Simulation summary

Task: estimate the DFT-LDA result for PbSnAs2 [R3m] (remark: without LO-TO splitting).
Answer: ω_max(Γ) 253 cm⁻¹

Task: estimate the GGA-PBE result for CsCl-type CaTl [Pm-3m] (remark: without LO-TO splitting).
Answer: ω_max(Γ) 123 cm⁻¹

Q: What does PET-MAD-S 1.6 (machine-learned potential) give for PF4Cl [P4/nmm] (remark: without LO-TO splitting)?
A: The ω_max(Γ) is 1141 cm⁻¹.

Task: estimate the GGA-PBEsol result for Ag4OS [P-43m] (remark: without LO-TO splitting).
Answer: ω_max(Γ) 514 cm⁻¹

Q: What does r²SCAN give for CdHgSTe [R3m] (at 1.5 GPa) (remark: without LO-TO splitting)?
A: The ω_max(Γ) is 265 cm⁻¹.

Q: What does PET-OMat-S (machine-learned potential) give for HfAg3 [Pm-3m] (remark: without LO-TO splitting)?
A: The ω_max(Γ) is 124 cm⁻¹.

Q: What does rigid-ion Morse (force field) give for Sr3Ti2ZrO9 [P4/mmm] (remark: without LO-TO splitting)?
A: The ω_max(Γ) is 1021 cm⁻¹.

Task: estimate the GFN1-xTB (tight binding) result for SnSi3 [Fmm2] (-0.75% biaxial strain in the (010) plane) (remark: without LO-TO splitting).
Answer: ω_max(Γ) 481 cm⁻¹

Task: estimate the GGA-PBEsol result for RbLaS2 [R-3m] (remark: without LO-TO splitting).
Answer: ω_max(Γ) 239 cm⁻¹

Task: estimate the PET-OMat-S (machine-learned potential) result for TaTiSi2 [Cmmm] (-3% biaxial strain in the (001) plane, other dimensions held) (remark: without LO-TO splitting).
Answer: ω_max(Γ) 412 cm⁻¹

Task: estimate the GGA-PBE result for Tl2BrI [P4/mmm] (remark: without LO-TO splitting).
Answer: ω_max(Γ) 54 cm⁻¹

Q: What does GGA-PBEsol give for Si2GeN4 [P21/m] (-1% uniaxial strain along [010]) (remark: without LO-TO splitting)?
A: The ω_max(Γ) is 1016 cm⁻¹.

Q: What does PET-OMat-S (machine-learned potential) give for BaHg [Pm-3m] (-1% biaxial strain in the (001) plane) (remark: without LO-TO splitting)?
A: The ω_max(Γ) is 66 cm⁻¹.

Q: What does GGA-PBEsol give for MgCd2ZnTe4 [P3m1] (remark: without LO-TO splitting)?
A: The ω_max(Γ) is 267 cm⁻¹.

Task: estimate the r²SCAN result for rock-salt ZrN [Fm-3m] (remark: without LO-TO splitting).
Answer: ω_max(Γ) 488 cm⁻¹

Q: What does SevenNet-0 (machine-learned potential) give for TiWN [P3m1] (remark: without LO-TO splitting)?
A: The ω_max(Γ) is 619 cm⁻¹.

In the lab, unstrained Al2O3 (corundum, R-3c) shows a highest zone-centre phonon of 751 cm⁻¹ (ceramic, Raman backscattering).
Task: estimate the rigid-ion Morse (force field) result for aluminum(III) oxide (Al2O3) [R3m] (-3% biaxial strain in the (0001) plane) (remark: without LO-TO splitting).
Answer: ω_max(Γ) 903 cm⁻¹

Q: What does PET-MAD-S 1.6 (machine-learned potential) give for PbSi2CGe2 [P3m1] (remark: without LO-TO splitting)?
A: The ω_max(Γ) is 768 cm⁻¹.

Q: What does PET-OMAD-S+D3(BJ) (machine-learned potential) give for B2NP [Cmm2] (at 3 GPa) (remark: without LO-TO splitting)?
A: The ω_max(Γ) is 1238 cm⁻¹.

As measured, unstrained NbP (non-centrosymmetric body-centred tetragonal (NbAs type), I41md) has a highest zone-centre phonon of 389.2 cm⁻¹ (single crystal, 300 K, polarized micro-Raman).
Task: estimate the GGA-PBEsol result for niobium monophosphide (NbP) [I41md] (+0.5% biaxial strain in the (100) plane) (remark: without LO-TO splitting).
Answer: ω_max(Γ) 388 cm⁻¹

Task: estimate the PBE+D3 result for GeSSe [P3m1] (remark: without LO-TO splitting).
Answer: ω_max(Γ) 350 cm⁻¹

Q: What does GGA-PBE give for Y3GaN4 [P3m1] (remark: without LO-TO splitting)?
A: The ω_max(Γ) is 592 cm⁻¹.

Task: estimate the r²SCAN result for InGaNAs [P3m1] (remark: without LO-TO splitting).
Answer: ω_max(Γ) 505 cm⁻¹

As measured, unstrained GeTe (rhombohedral, R3m) has a highest zone-centre phonon of 123 cm⁻¹ (A1 mode, Raman).
Q: What does GGA-PBEsol give for alpha-germanium(II) telluride [R3m] (-2.4% biaxial strain in the (0001) plane) (remark: without LO-TO splitting)?
A: The ω_max(Γ) is 133 cm⁻¹.

Experiment gives unstrained C (graphite, P63/mmc) a highest zone-centre phonon of 1588 cm⁻¹ (E1u infrared-active mode, infrared spectroscopy).
Task: estimate the DFT-LDA result for hexagonal graphite (carbon) (+3% biaxial strain in the (0001) plane) (remark: without LO-TO splitting).
Answer: ω_max(Γ) 1413 cm⁻¹

Q: What does DFT-LDA give for zinc-blende SiSn (remark: without LO-TO splitting)?
A: The ω_max(Γ) is 358 cm⁻¹.

Task: estimate the PET-MAD-S 1.6 (machine-learned potential) result for a sheet of CdBr2 (on the lattice of CdCl2) (remark: without LO-TO splitting).
Answer: ω_max(Γ) 188 cm⁻¹

Q: What does MACE-MPA-0 (machine-learned potential) give for WTeO6 [Pmma] (remark: without LO-TO splitting)?
A: The ω_max(Γ) is 935 cm⁻¹.

Task: estimate the SevenNet-0 (machine-learned potential) result for cubic CsPbCl3 [Pm-3m] (+1.6% biaxial strain in the (001) plane, other dimensions held) (remark: without LO-TO splitting).
Answer: ω_max(Γ) 94 cm⁻¹

Task: estimate the GGA-PBEsol result for InAlO3 [I4/mcm] (remark: without LO-TO splitting).
Answer: ω_max(Γ) 880 cm⁻¹

Q: What does MACE-MPA-0 (machine-learned potential) give for TaNb5N6 [C2/m] (remark: without LO-TO splitting)?
A: The ω_max(Γ) is 512 cm⁻¹.

Experiment gives SiC (3C (zinc blende), F-43m) at ambient pressure a highest zone-centre phonon of 797.5 cm⁻¹ (292 K, FTIR reflectance).
Q: What does GGA-PBEsol give for 4H-carborundum (at 2 GPa) (remark: without LO-TO splitting)?
A: The ω_max(Γ) is 919 cm⁻¹.